First-principles data

| compound | space group | system | theory | remark | result | measured |
|---|---|---|---|---|---|---|
| SrFeOsO6 | P312 | - | DFT-PBEsol | doubtful | longitudinal sound velocity vl (polycrystalline) 5.208 km/s; isotropic aggregate VS 2.681 km/s; Debye temperature ΘD from the average sound velocity 381.1 K | - |
| MgZnTh2N4 | Pmm2 | - | TASK | - | electron effective mass 0.34 m_0 | - |
| tetragonal calcium cobalt ruthenium germanide CaCoRuGe₂ | I-4m2 | - | PET-OMat-S (machine-learned potential) | - | mean atomic volume 17.5 Å3/atom | - |
| hexagonal lanthanum platinum rhodium phosphide La₂PtRhP₂ | P-6m2 | - | rMS-RPBEl | - | formation energy per atom -1.33 eV/atom | - |
| rhombohedral sodium ruthenium chloride Na₂RuCl₆ | R-3 | lattice fixed to that of Na₂RuBr₆ | rVV10 | - | lowest zone-center optical phonon frequency (negative if imaginary) 38.53 cm⁻¹ | - |
| rhombohedral Sr₂Au₃Pb intermetallic | R-3m | - | hybrid DFT (HSE06) | - | mean atomic volume 25.3 Å3/atom | - |
| trigonal hafnium zirconium tin carbide HfZrSnC | P-3m1 | - | DFT-PBEsol | - | C33 261.8 GPa; C44 105.2 GPa; Poisson's ratio (Voigt–Reuss–Hill average) 0.233; longitudinal sound velocity vl (polycrystalline) 5.290 km/s; isotropic aggregate VS 3.123 km/s; Debye temperature ΘD from the average sound velocity 398.6 K | - |
| Sc2PO | R-3m | - | DFT-PBEsol | - | C13 89.20 GPa; C33 229.3 GPa; C44 104.6 GPa; intraband plasma frequency ωp (isotropic average) 4.735 eV; unscreened plasma energy in the basal plane 4.468 eV; c-axis Drude plasma frequency 5.228 eV | - |
| trigonal sodium tin fluoride Na₂SnF₆ | P-31m | - | SG4 | - | theoretical minimum direct band gap 5.268 eV | - |
| tetragonal In₂S₂Te | I4₁md | - | PBE0 | - | theoretical minimum direct band gap 3.171 eV | - |
| tetragonal LaIrSiO | P4/nmm | - | hybrid DFT (HSE06) | doubtful | theoretical minimum direct band gap 0.884 eV | - |
| r-BN | R3m | uniaxially strained by +1% along [11-20] | DD-RSH-CAM | - | theoretical minimum direct band gap 7.250 eV | BN (hexagonal (h-BN), P63/mmc): smallest direct gap = 6.4 eV (film, 300 K, photocurrent spectroscopy) |
| rhombohedral magnesium hafnium carbide MgHf₂C | R3m | - | r²SCAN-L | - | DOS within ~0.2 eV of EF 0.628 states/eV per atom; average vF 3.536 10⁵ m/s | - |
| monoclinic Ru₄CuPtAl₆ intermetallic | C2/m | - | DFT (LDA) | doubtful: it includes the strain energy of another functional's geometry | formation energy per atom -0.76 eV/atom | - |
| monoclinic NaLiZnSnSe₄ | Pc | - | DFT-PBEsol | - | lowest zone-center optical phonon frequency (negative if imaginary) 35.20 cm⁻¹; mean high-frequency relative permittivity 5.830; direction-averaged n(0) 2.414 | - |
| Cu2SnTe3 | Imm2 | +1.6% biaxial strain in the (001) plane, other dimensions held | PET-MAD-S 1.6 (machine-learned potential) | - | lowest zone-center optical phonon frequency (negative if imaginary) 50.27 cm⁻¹ | - |